Computed values

| crystal | symmetry | system | theory | calculated lowest direct band-gap energy E_dir [eV] | observed |
|---|---|---|---|---|---|
| sodium monophosphide | P2₁2₁2₁, no. 19 | - | PBEsol | 0.916 | - |
| KAsSeO6 | P312 | (11-20) surface, 4.8 Å film | HSE12s | 5.157 | - |
| Ca₂HfO₄ | Pbam, no. 55 | (1 0 0) surface plane, 5.7 Å thin film | GW (G0W0 from r²SCAN) | 3.652 | - |
| RbAgHgSe₂ | C2/m, no. 12 | - | HSE06 | 0.848 | - |
| orthorhombic lanthanum yttrium oxide | Pnma, no. 62 | (1 0 0) surface plane, 12.1 Å thin film | HISS | 5.048 | - |
| Cs₂TlVSe₄ | I4̄2m, no. 121 | (1 0 0) surface plane, 12.7 Å thin film | HISS | 2.723 | - |
| SrAg2Te2 | P-3m1 | (11-20) surface, 9.3 Å film | vdW-DF-C09 | 1.352 | - |
| zirconium diselenide | P6₃mc, no. 186 | ultrathin sheet, layer count 4 | r²SCAN+rVV10 | 1.251 | bulk ZrSe2 (P-3m1): smallest direct gap = 1.61 eV |